DFT results

* atokite (Pd3Sn): PBEsol volume 16 Å³ per atom; vs lab value: volume 15.61 Å³/atom (diffraction)
* cesium copper bromide (CsCu2Br3) (Cmcm), -0.5% strain applied along the [010] axis: r²SCAN volume 29 Å³ per atom; vs lab value: unstrained CsCu2Br3 (Cmcm): volume 29.52 Å³/atom (diffraction)
* barium titanium sulfide (BaTiS3) (R3m): MACE-MPA-0 (machine-learned potential) volume 23 Å³ per atom; vs lab value: BaTiS3 (P63/mmc): volume 22.92 Å³/atom (diffraction)
* SbSe4V (P-6m2), -1% biaxial strain parallel to (0001): PBE+D3(BJ) volume 22 Å³ per atom
* CaGeLi2O4 (I-42m), -1% biaxial strain parallel to (001): PW91 volume 11 Å³ per atom; vs lab value: unstrained CaGeLi2O4 (I-42m): volume 10.89 Å³/atom (diffraction)
* Hf5SiN8 (I-4): PBE volume 13 Å³ per atom
* Ta2AsP (Imm2), -0.5% uniaxial strain along [010]: MACE-MPA-0 (machine-learned potential) volume 16 Å³ per atom
* ordered Mo0.5W0.5N (P3m1), +1% biaxial strain parallel to (10-10): PBE volume 10 Å³ per atom
* ordered In0.4Ga0.4Al0.2P (Cm), +1% biaxial strain parallel to (010): PET-OMat-S (machine-learned potential) volume 23 Å³ per atom
* KLaHfSnO6 (F-43m): MACE-MPA-0 (machine-learned potential) volume 14 Å³ per atom
* lithium nickel zirconium sulfide (Li2NiZrS4) (P2/m): PET-OMat-S (machine-learned potential) volume 17 Å³ per atom
* MoP (P-6m2), at 3 GPa: PBE volume 14 Å³ per atom; vs lab value: MoP (P-6m2) at ambient pressure: volume 14.35 Å³/atom (diffraction)
* lanthanum tungsten oxide (La2WO6) (I-42m): PBE volume 17 Å³ per atom; vs lab value: La2WO6 (Pmn21): volume 15.04 Å³/atom (298 K, diffraction)
* GeO2 (I4_1/amd): AM05 volume 11 Å³ per atom; vs lab value: GeO2 (P42/mnm): volume 9.20 Å³/atom (diffraction)
* lanthanum yttrium telluride (LaYTe3) (P3m1): LDA volume 33 Å³ per atom
* hafnium molybdenum nitride (HfMoN2) (P-6m2), -3% biaxial strain parallel to (0001): PBEsol volume 12 Å³ per atom
* manganese oxide (MnO2) (Pnnm): PBEsol volume 9 Å³ per atom; vs lab value: MnO2 (P42/mnm): volume 9.25 Å³/atom (diffraction)
* ordered AlTe0.25Se0.25S0.5 (Pm): PET-OMat-S (machine-learned potential) volume 27 Å³ per atom
* LuCuSn intermetallic (P6_3mc), -0.8% biaxial strain parallel to (10-10): PET-OMAD-S (machine-learned potential) volume 20 Å³ per atom
* ordered Cd0.5Hg0.5Se (P-4m2): revPBE volume 31 Å³ per atom
* titanium vanadium oxide (TiVO4) (Pmmm): CHGNet 0.3.0 (machine-learned potential) volume 11 Å³ per atom
* BInN2 (R3m), at a pressure of 2.5 GPa: AM05 volume 10 Å³ per atom
* Ga2TeSe (P3m1), +0.8% uniaxial strain along [11-20]: PBE+D3(BJ) volume 27 Å³ per atom
* cobalt nickel silicide (Co3NiSi8) (Pm-3m), -4.5% biaxial strain parallel to (110): GFN1-xTB (tight binding) volume 13 Å³ per atom